DFT results

Within DFT (PBE), tetragonal MnFeNi (I4mm) (+2.25% strain along [001], no Poisson relaxation) (remark: not the ground state) is found to have a net magnetization of 1.28 μ_B/atom. Within PW91, orthorhombic MoGe₂ (remark: doubtful: it includes the strain energy of another functional's geometry) is found to have an E_form of -0.15 eV/atom. NiSc (Pm-3m) (-3% biaxial strain in the (001) plane) was studied in DFT (r2SCAN), where its ⟨v_F⟩ equals 6.352 10⁵ m/s and its average of the two in-plane principal stresses (tension taken as positive) equals -6.260 GPa. Within DFT (PBEsol), Fe2CTe (Pmc21) is found to have a lattice parameter a of 3.037 angstrom, a b lattice parameter of 6.411 angstrom, a length of lattice vector c of 5.026 angstrom, a ρ of 8.530 g/cm^3 and a mean NN distance of 2.029 angstrom. Within HSEsol, rhombohedral ordered Sn₃P₀.₅As₁.₅ (R-3m) (at the lattice parameters of Cd₆PAs₃) is found to have a computed band gap E_g of 0.00 eV. trigonal Sc₅NiN₆ (P-3m1) was studied in DFT (PBEsol), where its ρ equals 4.833 g/cm^3, its mean NN distance equals 2.180 angstrom, its lattice parameter a equals 3.137 angstrom, its length of lattice vector c equals 14.81 angstrom and its average distance from the Ni site to its 6 nearest neighbors equals 2.068 angstrom. Within DFT-LDA, monoclinic MgVAsO₆ (Cm) (remark: doubtful) is found to have a reciprocal of the direction-averaged inverse hole effective mass of 4.333 m_e. cubic LiAgSe (F-43m) was studied in DFT (PBEsol), where its bulk modulus B equals 54 GPa. Within MACE-MPA-0+D3(BJ) (machine-learned potential), rhombohedral ordered CdSn₀.₅Si₀.₅O₃ (R3) (remark: without LO-TO splitting) is found to have a highest optical phonon frequency at Γ of 669 cm⁻¹. trigonal MgHgZnTe₃ (P3m1) (P3m1 ordered phase, 50% dissimilar pairs) was studied in DFT (PBEsol), where its E_form equals -0.43 eV/atom. Within CHGNet 0.3.0 (machine-learned potential), NaAg3Li4S4 (P-43m) (+1% biaxial strain in the (001) plane) is found to have an atomic volume of 18.7 Å³/atom. Within DFT-LDA, CoCuAl2 (P4/mmm) is found to have a density of states N(E) averaged over approximately E_F ± 0.2 eV of 0.525 states/eV per atom and a ⟨v_F⟩ of 4.637 10⁵ m/s. Within DFT (PBEsol), NbZrTa2Si8 (Amm2) is found to have an E_form of -0.49 eV/atom. trigonal RhCo (P3m1) (-2.4% (0001) biaxial strain) was studied in DFT (PBEsol), where its density of states N(E) averaged over approximately E_F ± 0.2 eV equals 1.190 states/eV per atom, its ⟨v_F⟩ equals 3.200 10⁵ m/s, its spin polarisation near the Fermi level equals -9.95 %, its maximum atom-resolved spin moment equals 1.612 μ_B, its energy relative to the unstrained structure equals 26.90 meV atom⁻¹ and its average of the two in-plane principal stresses (tension taken as positive) equals -15.56 GPa. Within SevenNet-0 (machine-learned potential), SnSi2Ge3 (Imm2) (remark: without LO-TO splitting) is found to have a highest optical phonon frequency at Γ of 336 cm⁻¹. MnP-type NiSi (Pnma) (at 10 GPa) was studied in DFT (PBEsol), where its lattice parameter a equals 5.025 angstrom, its b lattice parameter equals 3.330 angstrom, its length of lattice vector c equals 5.371 angstrom, its ρ equals 6.413 g/cm^3, its mean NN distance equals 2.240 angstrom and its minimum first-shell distance around Si equals 2.240 angstrom. When NiSi (Pnma) is measured, a = 5.182, b = 3.334, c = 5.619 Å (powder X-ray diffraction, on the paper's own axes). When NiSi (orthorhombic, Pnma) at ambient pressure is measured, the density is 5.97 g/cm³ (calculated from X-ray lattice constants). Within CHGNet 0.3.0 (machine-learned potential), rhombohedral Co₄GaGe₃ (R3) (+1% (11-20) biaxial strain) is found to have an energy relative to the unstrained structure of 1.271 meV atom⁻¹ and an average of the two in-plane principal stresses (tension taken as positive) of 1.664 GPa. trigonal ordered Ge₀.₆₂₅Si₀.₃₇₅ (P3m1) was studied in DFT (PBEsol), where its lattice parameter a equals 3.932 angstrom, its length of lattice vector c equals 12.89 angstrom, its ρ equals 4.304 g/cm^3 and its mean NN distance equals 2.400 angstrom. hexagonal Ni₆BSi₂ (P-62m) was studied in DFT (PBE), where its atomic volume equals 10.3 Å³/atom. Experimentally, it has a volume of 10.38 Å³/atom (diffraction). Within DFT-LDA, FeNiP2I2 (Pm) (at 6 GPa) is found to have a density of states N(E) averaged over approximately E_F ± 0.2 eV of 0.535 states/eV per atom. Within DFT (PBE), L12 Pt₃Ni (remark: not the ground state) is found to have a ρ of 18.38 g/cm^3, a mean NN distance of 2.740 angstrom, a lattice parameter a of 3.875 angstrom and an average distance from the Pt site to its 12 nearest neighbors of 2.740 angstrom. Within DFT (PBE), VSi (Cmmm) (on the lattice of TiSi) is found to have a wavenumber of the lowest-lying optical phonon at the Brillouin zone centre (negative if imaginary) of 47.49 cm⁻¹. monoclinic ordered Ge₀.₂₅Sn₀.₇₅O₂ (C2/m) was studied in PBE+D3, where its electron effective mass m* equals 0.19 m_e. monoclinic ordered CoNiSi₀.₅Ge₁.₅ (Pm) (-3% uniaxial strain parallel to [010]) was studied in MACE-MPA-0 (machine-learned potential), where its energy relative to the unstrained structure equals 1.978 meV atom⁻¹ and its uniaxial stress (tension positive) equals -1.637 GPa.